Ba2ZnO3 (space group C2/c, #15)
functional: HSE06 hybrid DFT
lattice parameter a: 5.891 angstrom
b-axis lattice constant: 11.37 angstrom
unit cell dimension c: 12.54 angstrom
mass density: 6.149 g/cm^3
average nearest-neighbour interatomic distance: 2.209 angstrom
lattice angle β of the conventional cell: 93.28 degrees
lab value: a = 5.833, b = 11.376, c = 12.585 Å (cell quoted from Z. Anorg. Allg. Chem. 612, on the paper's own axes)

TiCuB (space group Cmcm, #63)
functional: DFT-LDA
remark: doubtful: it includes the strain energy of another functional's geometry
enthalpy of formation: -0.7 eV/atom

PtPdNi2Si4 (space group Pm, #6)
functional: MACE-MPA-0 (machine-learned potential)
enthalpy of formation: -0.6 eV/atom

RuZnO4 (space group P2/c, #13), (001) surface, 10.0-Å-thick slab
functional: r2SCAN meta-GGA
surface energy: 1.0 J/m^2

Bi2O2BrI, neutral antisite Bi on the I sublattice in a sheet, periodic cell with 24 atoms
functional: r2SCAN+D4
remark: doubtful
ionization potential: 5.7 eV

GaS (space group R-3m), Cr substituting for S, 25% Cr
functional: rVV10
lattice parameter a: 3.613 angstrom
unit cell dimension c: 22.01 angstrom
⟨d⟩ from the doped site to its 3 NNs: 2.207 angstrom
lattice volume change on a per-atom basis: -7.672 %

Sr2MnGe2OS6 (space group P-421m, #113), P atom occupying an O lattice site, 1 out of 4
functional: PBEsol+DMFT
remark: not the ground state
maximum PM-phase persistent d-shell moment: 4.759 Bohr magnetons
highest instantaneous on-site magnetic moment of the d electrons: 4.785 Bohr magnetons

Rh8Pd (space group I4/mmm, #139), neutral antisite Pd on the Rh sublattice (next to 2 Pd and 10 Rh), 27-atom supercell, Rh-rich conditions
functional: r2SCAN meta-GGA
energy of formation: -0.1 eV

CdHg2Zn2Te5 (space group Cm), neutral Hg vacancy (site 1 of 2), 30-atom cell, from the pure elements
functional: r2SCAN meta-GGA
remark: doubtful: it includes the strain energy of another functional's geometry
energy of formation: 1.3 eV

BeSnPAs (space group I212121, #24), Nb atom occupying a Sn lattice site, 1 out of 8
functional: DD-PBE0
computed largest eigenvalue gap in the neighborhood of the Fermi level: 0.401 eV
computed HOMO-LUMO gap: 0.401 eV
total magnetization of the cell: 1 Bohr magnetons
largest on-site spin moment: 0.588 Bohr magnetons

Al4Si4Te3Se (space group Pm, #6)
functional: rev-vdW-DF2
computed VBM–CBM gap: 0.9 eV

V2Ru3 (space group I4/mmm, #139), Zr atom occupying a vanadium lattice site, 1 out of 10
functional: HSE06 hybrid DFT
near-Fermi-level density of states (DOS, window half-width ≈ 0.4 eV): 0.435 states/eV per atom

2H-CuAlO2 (space group P63/mmc), In substituting for Cu, 1 in 8
functional: HSE06 hybrid DFT
computed largest eigenvalue gap in the neighborhood of the Fermi level: 0.447 eV
computed HOMO-LUMO gap: 0.411 eV

Al8C3N4 (space group R-3m, #166), F atom occupying a N lattice site (site 2 of 2), 1 out of 12
functional: HSE06 hybrid DFT
near-Fermi-level density of states (DOS, window half-width ≈ 0.4 eV): 0.057 states/eV per atom

LiSeAsS (space group Pm, #6), neutral antisite Se on the S sublattice, periodic cell with 48 atoms
functional: r2SCAN meta-GGA
greatest distance moved by any host atom: 0.092 angstrom

Ca2VO4 (space group Pbam, #55)
functional: DFT (PBEsol)
remark: doubtful: the gap is so narrow that the bands may be inverted
conduction-band effective mass: 3.98 m0

Mg3Pd4Al2 (space group P-3m1, #164), (11-20) surface, 8.7-Å-thick slab
functional: r2SCAN meta-GGA
remark: doubtful
near-Fermi-level density of states (DOS, window half-width ≈ 0.2 eV): 0.440 states/eV per atom

double perovskite Ba2MgMoO6, Au atom occupying a Mg lattice site, 1 out of 4
functional: MGGAC
remark: doubtful
total magnetization of the cell: 1 Bohr magnetons
largest on-site spin moment: 0.564 Bohr magnetons

La6SbTe3S2 (space group C2/m, #12), Se atom occupying a S lattice site, 1 out of 6
functional: DFT (PBEsol)
substitution energy E_sub: 0.3 eV

Al2B4PAs5 (space group Cm), Si substituting for As (site 3 of 5), 1 in 15
functional: DFT-LDA
computed largest eigenvalue gap in the neighborhood of the Fermi level: 0.374 eV
computed HOMO-LUMO gap: 0.000 eV

NaFeGe2O6 (space group C2/c, #15), (001) surface, 10.5-Å-thick slab
functional: MS1
remark: not the ground state
net magnetic moment μ: 0.5 μB per atom

TiPdNiAu (space group I-4m2), (100) surface, 9.6 Å film
functional: HSE06 hybrid DFT
computed VBM–CBM gap: 0.0 eV

gamma2-Cr5Al8, Si atom occupying an Al lattice site (next to 9 Al and 3 Cr), 1 out of 16
functional: PBEsol+DMFT
maximum PM-phase persistent d-shell moment: 1.916 Bohr magnetons
highest instantaneous on-site magnetic moment of the d electrons: 2.717 Bohr magnetons

Sc5Si2Te (space group Fmmm, #69)
functional: DFT (PBEsol)
near-Fermi-level density of states (DOS, window half-width ≈ 0.4 eV): 1.256 states/eV per atom